DFT-r2SCAN predicts that TiFeSr3O7 (I4mm) (remark: the magnetic order is undecided) has a net moment of 0.32 μB/atom.
r2SCAN+rVV10 predicts that Sr4As2O (I4/mmm) has a bulk modulus of 53 GPa.
DFT-r2SCAN gives a (210) slab of Ir4Sc5Si10 (P4/mbm) a surface energy of 1.71 J/m2.
DFT-r2SCAN gives a (0001) slab of ZnNaGe (P-6m2) a surface energy of 0.38 J/m2.
r2SCAN+rVV10 predicts that CoBaO2 (P3_121) has a bulk modulus of 94 GPa.
B3LYP predicts that cubic TiPbO3 has a volume of 12.4 Å³/atom. In the lab, TiPbO3 (P4mm) shows a volume of 12.63 Å³/atom (diffraction).
the study of adsorption in HSE06+D4 (starting from r2SCAN+rVV10's structures) predicts that a (111) slab of HfAg2Ba2Se5 (C2/m) has an adsorption energy of CO by HSE06+D4 of -0.88 eV.
DFT-r2SCAN gives a (100) slab of AlPd4Si (Pnma) a work function of 4.56 eV.